HSE06 hybrid DFT predicts that monoclinic zinc diarsenide has a volume of 24 Å^3/atom. Experiment gives it a volume of 23.29 Å³/atom (diffraction).

r²SCAN+rVV10 predicts that Zn2(NH2)Br3 (Pc) has a volume of 19 Å^3/atom.

r2SCAN meta-GGA gives LaPtCd (P-62m, #189) a total magnetic moment per atom of 0.0 μB per atom.

r²SCAN+U predicts that CuCoO2 delafossite has a Debye sound velocity of 3.80 km s⁻¹, a longitudinal sound velocity along the fastest direction of 9.41 km s⁻¹, a slowest speed of sound in any crystal direction of 2.45 km s⁻¹, an acoustic impedance Z (polycrystal) of 45.0 MRayl and a κ_min (Cahill, 300 K) of 1.33 W m-1 K-1.

r²SCAN+rVV10 predicts that manganese tribromide (P-1, #2) has a CBM effective mass of 3.66 m₀.

r²SCAN, for the best-conducting or the mean polarisation predicts that YMo2Si2C (P4/mmm, #123) has a lowest plasmon energy (best-conducting or mean polarization) of 18.22 eV.

r2SCAN meta-GGA predicts that Ag3O4 (Cmmm) has a total magnetic moment per atom of 0.0 μB per atom.

HSE06 hybrid DFT predicts that RbGe3As3 (Pnma, #62) has a computed energy band gap of 1.2 eV.

r²SCAN+rVV10 predicts that MgMnGe (P4/nmm) has a density ρ of 4.85 g/cc, an energy relative to competing phases of -28 meV/atom, an atomisation energy per atom of 3.42 eV atom⁻¹ and a D(EF) of 0.29 per eV per atom.

r²SCAN+rVV10 gives CsAu3S2 (P-3m1, #164) a maximum eigenvalue of the hole effective-mass tensor of 1.39 m₀, a splitting between the top two valence bands at the VBM of 0.00 eV, a closest approach in energy of the next band to the lowest conduction band in the vicinity of the CBM of 0.00 eV and a smallest separation ΔE_min to the next band for near-edge hole states of 0.00 eV.

r2SCAN meta-GGA predicts that KAgC2 (P4/mmm) has an E_form of 0.3 eV atom⁻¹.

r²SCAN+D4 gives CdSb2Br2 (P-3m1, #164) (remark: or more) a maximum eigenvalue of the hole effective-mass tensor of 50 m₀.